Cu9Mg2InSn4Te16 (space group P-4) was studied in DFT (r2SCAN), where its bulk elastic modulus equals 49 GPa. GaKTe₂ (space group I4/mcm) was studied in r²SCAN+rVV10, where its magnetic moment per atom equals 0.00 μB per atom. RuNiTa₂(111) (space group Cmcm) was studied in DFT (r2SCAN), where its E_vac − E_F equals 4.23 eV. NiTe (space group R3m) was studied in DFT (r2SCAN), where its volume per atom equals 19.1 Å³ per atom. In the lab, NiTe (P63/mmc) shows a volume of 18.15 Å³/atom (diffraction). Within DFT (r2SCAN), the (102) surface of Hf2Ge3Si (space group Amm2) is found to have a r²SCAN adsorption energy E_ads of molecularly adsorbed H₂ of -0.08 eV. GaMoW₂Si₅ (space group C2) was studied in DFT (r2SCAN), where its volume per atom equals 13.6 Å³ per atom. K2SrTeI2 (space group Ibam) was studied in hybrid DFT (HSE06), where its theoretical energy band gap equals 3.55 eV. GaTiCo₂ (space group Fm3̄m) was studied in DFT (r2SCAN), where its E_f equals -0.51 eV/atom. Experiment gives it a formation enthalpy of -216.8 kJ/mol, or -0.5617 eV/atom (powder, 298 K, high-temperature direct synthesis calorimetry). Within DFT (r2SCAN), Ir₃Si₅ (space group P2₁/c) is found to have a volume per atom of 14.8 Å³ per atom. Within DFT (r2SCAN), Ca15Ti15Tc2O48 (space group P1) is found to have an E_f of -3.29 eV/atom. GaMg₁₄LiS₁₆ (space group I4/mmm) was studied in hybrid DFT (HSE06), where its theoretical band gap in the presence of spin-orbit coupling equals 2.69 eV, its density equals 2.77 g/cm^3 and its signed distance to the hull of all other phases (positive above) equals 30 meV/atom. cubic perovskite MgAgF₃ (space group Pm3̄m) was studied in r²SCAN+rVV10, where its magnetic moment per atom equals 0.00 μB per atom. Within r²SCAN+rVV10, Bi₃Sr₃Ba₄KTe₃(213̄1) (space group R3) (remark: may be polar) is found to have a surface energy σ of 0.66 J m⁻². Ni₂Ge (space group C2/m) was studied in DFT (r2SCAN), where its theoretical energy band gap equals 0.00 eV. Within r²SCAN+rVV10, Cd₃MgCa₈As₄Te₆ (space group P3m1) is found to have a volume per atom of 28.1 Å³ per atom. Within DFT (r2SCAN), TiBeN₂(011̄3) (space group P3m1) is found to have a surface energy σ of 1.63 J m⁻². RbFrS (space group P6̄2m) was studied in hybrid DFT (HSE06), where its theoretical energy band gap equals 2.51 eV. Within hybrid DFT (HSE06), GaIn₃O₆ (space group Pna2₁) is found to have a theoretical minimum direct band gap of 2.93 eV, a theoretical band gap in the presence of spin-orbit coupling of 2.92 eV, a density of 6.66 g/cm^3 and a signed distance to the hull of all other phases (positive above) of 40 meV/atom. Ir₃TaTi₂ (space group Pmma) was studied in DFT (r2SCAN), where its magnetic moment per atom equals 0.00 μB per atom. Within DFT (r2SCAN), Sn₇Ti₃ScSbO₁₆ (space group P2/m) is found to have an elongation ratio of the Wulff shape of 1.59, an equilibrium morphology flatness of 1.51, a largest {hkl} Wulff area fraction of 45 %, a ⟨γ⟩_Wulff of 0.43 J m⁻², an energy of formation of a 5 nm nanocrystal of -2.155 eV/atom and a Wulff shape sphericity Ψ of 0.81. Interstitial H in BaInI2F (space group P4/nmm) was studied in r²SCAN, against HSE06's band edges, where its donor ionization energy equals 1.75 eV, its acceptor level above the VBM equals 1.09 eV, its deepest defect level measured from the nearest band edge equals 1.09 eV and its formation energy of interstitial H⁺ with the Fermi level at the valence band maximum equals 0.62 eV. Zn₁₅GeTe₁₆ (space group I4̄3m) was studied in DD-RSH-CAM with spin-orbit coupling, where its theoretical energy band gap equals 1.84 eV. Within hybrid DFT (HSE06), brookite TiO₂ (space group Pbca) is found to have an E_f of -3.19 eV/atom. In experiments on it, the formation enthalpy is -941.8 kJ/mol, or -3.254 eV/atom (brookite, 298 K). Within r²SCAN+rVV10, IrPdAs4 (space group P21/c) is found to have a bulk elastic modulus of 145 GPa. CoFeMn(100) (space group P2₁/m) was studied in DFT (r2SCAN), where its E_vac − E_F equals 3.84 eV. Within DFT (r2SCAN), Sn₂PtBa (space group Cmcm) is found to have a rigidity modulus of 21 GPa and an E-modulus of 57 GPa. GeTa₂O₆ (space group P1̄) was studied in hybrid DFT (HSE06), where its theoretical energy band gap equals 3.35 eV. Within r²SCAN+rVV10, SnIn₂Rh (space group P4₂/mnm) is found to have a density of 8.44 g/cm^3, a signed distance to the hull of all other phases (positive above) of 148 meV/atom, an energy of cohesion of 3.89 eV/atom and a density of states at the Fermi level of 0.45 per eV per atom. The (210) surface of α-SnS (space group Pnma) was studied in DFT (r2SCAN), where its surface energy σ equals 0.30 J m⁻². Al₂BeC₂ (space group Ibca) was studied in HSEsol, where its magnetic moment per atom equals 0.00 μB per atom. Mg3NiSi4P8 (space group C2) was studied in DFT (r2SCAN), where its density equals 2.55 g/cm^3, its signed distance to the hull of all other phases (positive above) equals 72 meV/atom and its energy of cohesion equals 3.89 eV/atom. Within DFT-PBEsol, the (150) surface of V2ZnN (space group Cmcm) is found to have a surface energy σ of 1.97 J m⁻².